DFT results

DFT-PBEsol predicts that cubic YHfFe4 [F-43m, #216] has a density of states within about 0.2 eV of the Fermi level of 0.728 states/eV per atom, a spin polarisation near the Fermi level of 13.92 % and a largest spin moment on one atom of 1.761 μB.
MACE-MPA-0 (machine-learned potential) predicts that hexagonal TaMn2B6 [P6/mmm, #191] has an energy of formation of -0.45 eV/atom.
DFT-PBEsol predicts that orthorhombic W2TeO9 [Cmmm, #65] (-3.6% strain applied along the [001] axis) has a volume of 14.4 Å³/atom.
DFT-PBEsol predicts that orthorhombic Ag3Cu3Sn2 [Pmm2, #25] (biaxially strained by +1.5% in the (001) plane) has a lattice constant a of 4.557 Å, a lattice constant b of 5.888 Å, a lattice constant c of 4.856 Å, a density of 9.579 g/cm³, a mean distance to the nearest neighbour of 2.729 Å and a longest distance from Cu to its first shell of neighbours of 3.180 Å.
DFT-r2SCAN predicts that Li2SnF6 [P-31m] has a volume of 10.5 Å³/atom.
GFN1-xTB (tight binding) gives monoclinic ordered InP0.25As0.75 [Cm, #8] a lowest optical phonon at the zone centre (negative if imaginary) of 16.69 cm⁻¹.
GLLB-SC predicts that akimotoite (MgSiO3) (+3% (0001) biaxial strain, out-of-plane dimension fixed) has a calculated smallest direct gap of 8.870 eV. When unstrained MgSiO3 (enstatite, Pbca) is measured, the band gap is 8.8 eV (300 K, normal-incidence specular reflectance).
PET-OMAD-S (machine-learned potential) predicts that cubic WS3 [Pm-3m, #221] has a shear modulus (Hill average) of 39.10 GPa, a Young's modulus (Hill average) of 103.9 GPa, an elastic constant C11 of 229.9 GPa, an elastic constant C12 of 36.96 GPa and an elastic constant C44 of 19.12 GPa.
DFT-PBEsol predicts that tetragonal Fe3Co2 [I4/mmm, #139] (biaxially strained by +0.75% in the (001) plane) has a strain normal to the (001) plane of -0.820 %.
DFT (LDA) gives tetragonal Sr3CoFe2O6 [P4/mmm, #123] a volume of 12.1 Å³/atom.
DFT-PBEsol predicts that trigonal TiSi2NbC4 [P3m1, #156] (biaxially strained by -1.6% in the (0001) plane) has a volume of 11.6 Å³/atom.
SCAN gives tetragonal TaNb3C2N2 [I4/mmm, #139] (biaxially strained by -1.5% in the (001) plane) a density of states within about 0.2 eV of the Fermi level of 0.384 states/eV per atom.
SevenNet-l3i5 (machine-learned potential) predicts that cubic CaNdZnTaO6 [F-43m, #216] (remark: without LO-TO splitting) has a top optical phonon of 845 cm-1.
DFT-PBEsol predicts that rhombohedral CrMoC2 [R-3m, #166] has a net moment of 0.39 μB/atom.
HSE06@PBE predicts that tetragonal Mg4CBr4 [I4/mmm, #139] has a calculated smallest direct gap of 1.784 eV.
PBE+D3 gives rhombohedral PbHg6S7 [R3m, #160] an energy of formation of -0.33 eV/atom.
HSE06@PBE gives high quartz (SiO2) a calculated smallest direct gap of 7.727 eV. When SiO2 (P42/mnm) is measured, the optical gap is 8.75 eV (single crystal, 290 K, optical absorption threshold).
DFT-PBE gives trigonal B2AsSb [P3m1, #156] (biaxially strained by -2.4% in the (0001) plane) a lattice constant a of 3.467 Å, a lattice constant c of 5.905 Å, a density of 5.897 g/cm³, a mean distance to the nearest neighbour of 2.112 Å, a shortest distance from As to its first shell of neighbours of 2.078 Å and a longest distance from As to its first shell of neighbours of 2.115 Å.
DFT-r2SCAN gives tetragonal PbFI [P4/nmm, #129] (remark: doubtful) a volume of 27.6 Å³/atom. In the lab, PbFI (P4/nmm) shows a volume of 26.33 Å³/atom (293 K, diffraction).
PET-OMAD-S (machine-learned potential) predicts that HfTa2Nb2C5 [P1] (P1 order) has a volume of 11.2 Å³/atom.
PBEsol+D3(BJ) predicts that orthorhombic Al4P2AsSb [Amm2, #38] has a volume of 22.5 Å³/atom.
DFT (LDA) predicts that orthorhombic InGaPAs [Pmm2, #25] has a volume of 23.4 Å³/atom.
rSCAN gives monoclinic Ga4TeSeS2 [Pm, #6] a calculated smallest direct gap of 1.843 eV.
DFT-PBEsol predicts that monoclinic Sn2Ge3SiN8 [C2/m, #12] (-0.8% strain applied along the [100] axis) has a longest distance from Si to its first shell of neighbours of 1.981 Å and a mean transverse strain of 0.167 %.
revTPSS gives tetragonal SrCaZr2O6 [P4/mmm, #123] a calculated band gap of 3.46 eV.
DFT-PBEsol gives hexagonal-diamond Ge [P6_3/mmc, #194] (biaxially strained by +2.4% in the (0001) plane) a volume of 23.9 Å³/atom. Experiment gives unstrained Ge (Fd-3m) a volume of 22.64 Å³/atom (298 K, diffraction).
PET-OMat-S (machine-learned potential) gives hexagonal Zr2TiC [P6_3/mmc, #194] (biaxially strained by -0.8% in the (0001) plane) a volume of 17.3 Å³/atom.
DFT-r2SCAN gives hexagonal HfN [P6_3/mmc, #194] (remark: doubtful) an energy of formation of -1.97 eV/atom. Experiment gives HfN (Fm-3m) a formation enthalpy of -373.6 kJ/mol (298 K, Kubaschewski thermochemical tables).
DFT-PBE gives MnFe3Pd2Ni2 [P4mm] a lattice constant a of 2.676 Å, a lattice constant c of 14.37 Å, a density of 8.919 g/cm³ and a mean distance to the nearest neighbour of 2.580 Å.
GW (G0W0 from PBEsol) gives orthorhombic ordered Ga0.25Al0.75N [Pmm2, #25] a calculated band gap of 4.54 eV. Measurements on Ga0.25Al0.75N (alloy, wurtzite, P63mc) find a band gap of 5.25 eV (film, 300 K, deep-UV photoluminescence).
DFT-PBEsol predicts that hexagonal HfNbN2 [P-6m2, #187] (under 10 GPa) has a lowest optical phonon at the zone centre (negative if imaginary) of 155.1 cm⁻¹.
DFT-PBEsol gives rhombohedral Cu2NbBiO6 [R-3, #148] a calculated band gap of 0.00 eV.